{"formula": "FeB-type TiB", "xc": "vdW-DF-cx", "average volume per atom [Å³ per atom]": 10.5, "observed": "volume 10.67 Å³/atom (diffraction)"}
{"formula": "Pb3O4", "sg": "P42/mbc", "xc": "rev-vdW-DF2", "average volume per atom [Å³ per atom]": 19.0, "observed": "volume 18.20 Å³/atom (293 K, diffraction)"}
{"formula": "monoclinic Cu2GeS3", "xc": "BEEF-vdW", "average volume per atom [Å³ per atom]": 19.4}
{"formula": "monoclinic CuO", "sg": "C2/c", "xc": "r2SCANh", "remark": "it relaxed far from the starting structure", "average volume per atom [Å³ per atom]": 10.7, "observed": "volume 10.13 Å³/atom (diffraction)"}
{"formula": "AlI3", "sg": "P21/c", "xc": "MS2", "average volume per atom [Å³ per atom]": 46.9, "observed": "volume 41.17 Å³/atom (diffraction)"}
{"formula": "cotunnite-type SnCl2", "sg": "Pnma", "xc": "r2SCAN", "average volume per atom [Å³ per atom]": 27.9, "observed": "volume 26.49 Å³/atom (diffraction)"}
{"formula": "C14 HfMn2", "sg": "P63/mmc", "xc": "r2SCAN+rVV10", "average volume per atom [Å³ per atom]": 15.6, "observed": "volume 14.79 Å³/atom (diffraction)"}
{"formula": "CrB-type ScSi", "xc": "HSEsol", "average volume per atom [Å³ per atom]": 17.6}